First-principles data

PBE run on ZnSn2CdO4 [Cm], on the lattice of ZnSn2GeO4 finished: average electron effective mass = 0.24 mₑ
r²SCAN run on ordered Sc₀.₇₅In₀.₂₅N [Cmmm], +2% uniaxial strain along [001] finished: volume = 11.9 Å3/atom
HSE06@PBE run on InS [R3m] finished: computed VBM–CBM gap = 1.55 eV [experimental value: InS (orthorhombic, Pnnm): band gap 1.9 eV]
r²SCAN run on LaZn₂ [Imma], at 4 GPa finished: volume = 20.4 Å3/atom [experimental value: LaZn2 (Imma) at ambient pressure: volume 23.00 Å³/atom (diffraction)]
PBE run on RbNbF₃ [Pm3̄m], at 12 GPa finished: cell parameter a = 4.187 Å, density = 5.326 g/cc, mean distance to the closest neighbouring atom = 2.267 Å, minimum first-shell distance around F = 2.093 Å, maximum distance from F to its first-shell neighbors = 2.093 Å, ΔV/V = -11.88 %
HSE06 run on wurtzite AlP [P6₃mc] finished: computed minimum direct band gap = 3.235 eV [experimental value: AlP (zincblende, F-43m): smallest direct gap 3.62 eV (300 K, excitonic gap, photoluminescence)]
HSEsol run on InAlS₃ [Cm] finished: computed minimum direct band gap = 2.725 eV
PBEsol run on YLiSi [P6̄2m], -3.6% biaxial strain in the (0001) plane finished: volume = 18.5 Å3/atom
WC run on Pt₅NiGe₂Si₂ [Cm], -3% biaxial strain in the (001) plane (remark: doubtful: it includes the strain energy of another functional's geometry) finished: strain energy = 38.50 meV per atom
PBEsol run on ScBa₂TaO₆ [P4/mmm], P4/mmm order with 33% unlike pairs finished: ΔE relative to the Pmm2 configuration = 0.065 meV per atom
PET-OMat-S (machine-learned potential) run on NaRbSn₂I₆ [P4/mmm] finished: volume = 48.9 Å3/atom
PBEsol run on PdTeSe [P2₁/c], +1.6% uniaxial strain along [001] finished: density of states within about 0.4 eV of the Fermi energy = 0.576 states/eV per atom
PBEsol run on Zn₂Ge [Fd3̄m] finished: volume = 16.2 Å3/atom
PBEsol run on kalsilite (KAlSiO₄) [P6₃], -3% biaxial strain in the (11-20) plane finished: average electron effective mass = 0.49 mₑ
rev-vdW-DF2 run on HfPtSi [F4̄3m], +2% uniaxial strain along [001] finished: strain energy = 2.985 meV per atom, σ (uniaxial, tension positive) = 2.564 GPa
PBE run on Sr₂TiIrS₆ [I4/m], at 6 GPa finished: density of states within about 0.2 eV of the Fermi energy = 0.399 states/eV per atom
PBEsol run on MgTiCo₆C₂ [P4/mmm] (remark: doubtful) finished: density of states within about 0.2 eV of the Fermi energy = 0.457 states/eV per atom
PBE run on Co₃PdSi₈ [Cmmm], at 4 GPa finished: computed VBM–CBM gap = 0.00 eV
EAM (force field) run on hexagonal close-packed Re, +1.5% biaxial strain in the (0001) plane (remark: without LO-TO splitting) finished: top zone-centre optical mode = 249 cm^-1
r²SCAN run on ordered Zr₀.₅Ti₀.₅N [C2/m] finished: cell parameter a = 13.68 Å, lattice constant b = 3.128 Å, cell length c = 6.256 Å, density = 6.393 g/cc, mean distance to the closest neighbouring atom = 2.169 Å, angle β between the conventional lattice vectors a and c = 103.3 °
HSEsol run on LiTaO3 [P4/mbm] finished: computed minimum direct band gap = 4.094 eV [experimental value: LiTaO3 (R3c): smallest direct gap 4.9 eV (298 K)]
AM05 run on Pb₂HfTiO₆ [P4mm], +0.75% biaxial strain in the (100) plane finished: hole eff. mass (directional harmonic avg.) = 0.562 mₑ
PBE run on NbWO₅ [I4mm], at 8 GPa finished: density of states within about 0.2 eV of the Fermi energy = 0.265 states/eV per atom
PBE run on ordered Hf₀.₇₅Zr₀.₂₅O₂ [Amm2] finished: density = 9.239 g/cc, mean distance to the closest neighbouring atom = 2.066 Å, cell parameter a = 3.598 Å, lattice constant b = 7.193 Å, cell length c = 10.48 Å, mean distance d_avg of the 4 nearest atoms from the Zr site = 2.077 Å
GLLB-SC run on Sn2Ge2SeTe3 [Cm], -0.75% uniaxial strain along [001] (remark: doubtful) finished: average electron effective mass = 0.22 mₑ
PBEsol+D3(BJ) run on ordered CdS₀.₈Te₀.₂ [R3m], +1.5% uniaxial strain along [0001], other dimensions held finished: computed VBM–CBM gap = 0.00 eV [experimental value: CdS0.8Te0.2 (alloy): optical gap 2.0 eV (film, direct allowed transition, Tauc plot)]
GW (G0W0 from PBE) run on cubic LaAlO₃, -2.25% biaxial strain in the (001) plane finished: computed minimum direct band gap = 4.518 eV [experimental value: unstrained LaAlO3 (perovskite, R-3c): band gap 5.6 eV]
LDA run on InAlGaP₃ [Cm] finished: volume = 21.4 Å3/atom
PBE run on ordered AlAs₀.₅Sb₀.₅ [R3m] (remark: without LO-TO splitting) finished: top zone-centre optical mode = 346 cm^-1
PBEsol run on La8Se [P-62m] finished: enthalpy of formation = -0.37 eV per atom
r²SCAN run on GaAlO₃ [R3c], -1% biaxial strain in the (0001) plane finished: average electron effective mass = 0.37 mₑ
SCAN run on cubic HfO₂ finished: computed minimum direct band gap = 4.250 eV [experimental value: HfO2 (monoclinic, P21/c): smallest direct gap 5.61 eV (powder, 300 K, diffuse reflectance)]